Calculated properties

With GGA-PBE, we obtain for the (110) surface of tin disulfide (I-42d) (10.8 Å thick film) a ⟨dNN⟩ of 2.377 angstrom, a film thickness t from the outermost nuclear positions of 10.57 angstrom and a minimum nearest-neighbour distance of 2.230 angstrom.
Calculations on a neutral As vacancy (site 3 of 3) in In2Ga3As3Sb2 (Cm) (30-atom cell) with GGA-PBEsol yield an average outward displacement of the defect's nearest neighbors of -0.480 angstrom and a largest atomic shift in the host crystal of 1.210 angstrom.
Calculations on the (001) surface of ordered Hf0.2Ti0.8N (Immm) (7.6 Å thick film) with PET-MAD-S 1.6 (machine-learned potential) yield a surface energy γ of 3.06 J m-2.
Calculations on AlMn2Ta (Fm-3m) with GGA-PBEsol yield a lattice parameter along the a axis of 5.924 angstrom, a crystal density of 10.15 g/cm³, a ⟨dNN⟩ of 2.565 angstrom and a minimum nearest-neighbour distance of 2.565 angstrom.
Calculations on CuPt-ordered In2AsSb (R3m) with GGA-PBE yield a N(E) within ~0.4 eV of EF of 0.066 states/eV per atom.
With GGA-PBEsol, we obtain for As substituting for S in wurtzite MgS (P63mc) (4.17% As) a total spin moment ms of the cell of 0.998 μB and a max. atomic spin moment ms of 0.300 μB.
With WC, we obtain for ordered Hf0.5Zr0.5N (P4/mmm) a bulk elastic modulus of 280 GPa.
Calculations on a neutral Sb vacancy (site 2 of 4) in In5AlSb6 (Pmm2) (24-atom cell) with GGA-PBEsol (remark: doubtful) yield a total spin moment ms of the cell of 0.087 μB and a max. atomic spin moment ms of 0.008 μB.
With optB88-vdW, we obtain for Ta substituting for Zr in HfZrMo4 (F-43m) (1 in 4) a N(E) within ~0.4 eV of EF of 0.614 states/eV per atom.
With r²SCAN, we obtain for a Pb-for-Ag substitution in AgAl3Cu (P3m1) (1 of 6 replaced) a lattice parameter along the a axis of 4.208 angstrom, a unit-cell edge length c of 5.367 angstrom, a ⟨dNN⟩ (dopant site, 11-fold coordination) of 3.075 angstrom and a relative change in mean atomic volume of 3.241 %.
Measurements on MgO3Zn2 (alloy, P63mc) find a band gap of 3.99 eV (film, optical transmission). Calculations on the (11-20) surface of MgO3Zn2 (P3m1) (8.0 Å thick film) with LDA yield a theoretical electronic band gap of 1.72 eV.
With GGA-PBEsol, we obtain for the (001) surface of CoCu5 (P2/m) (18.5 Å thick film) a vacuum work function of 4.96 eV.
With GGA-PBEsol, we obtain for the (11-20) surface of LiSbTe2 (R-3m) (8.5 Å thick film) an IP of 4.65 eV.
With GGA-PBE, we obtain for a sheet of Bi3SbSe6 an IP of 5.72 eV.
With GGA-PBE, we obtain for the (0001) surface of GaRu3 (P63/mmc) (4.4 Å thick film) a ⟨dNN⟩ of 2.588 angstrom, a film thickness t from the outermost nuclear positions of 2.487 angstrom and a minimum nearest-neighbour distance of 2.539 angstrom.
Measurements on the (110) surface of ZnTe (F-43m) find an ionisation energy of 5.76 eV ((110) face). Calculations on the (110) surface of ZnTe (F-43m) (4.2 Å film) with HSE yield an IP of 5.79 eV.
With GGA-PBE, we obtain for ZrTi3Si4 (Cmc21) a N(E) within ~0.4 eV of EF of 0.409 states/eV per atom.
Experimentally, CdSnP2 (chalcopyrite, I-42d) has an electron affinity of 4.41 eV. With WC, we obtain for the (110) surface of chalcopyrite CdSnP2 (I-42d) (8.3 Å film) an electron affinity (EA) of 4.35 eV.
With GGA-PBE, we obtain for TiSi3C4 (P3m1) a me* of 0.99 m_e.
With r2SCAN+D3(BJ), we obtain for HgPSe3 (C2/c) an E_f of -0.19 eV per atom.
Experiment gives Sb2Se3 (Pnma) an electron affinity of 4.15 eV. Calculations on an isolated sheet of antimony triselenide (Pnma) (2 monolayers) with r2SCAN+D3(BJ) yield an electron affinity (EA) of 4.15 eV.
Calculations on the (010) surface of AlAsGa2Sb2 (Imm2) (8.5 Å thick film) with HSE yield a theoretical electronic band gap of 1.30 eV.
With r2SCAN+rVV10, we obtain for Ti2SSe3 (P3m1) a N(E) within ~0.4 eV of EF of 0.236 states/eV per atom.
Calculations on Ti substituting for Sc (site 2 of 2) in Sc4In3N7 (R-3m) (25% Ti) with GGA-PBE (remark: doubtful) yield a total spin moment ms of the cell of 0.156 μB and a max. atomic spin moment ms of 0.092 μB.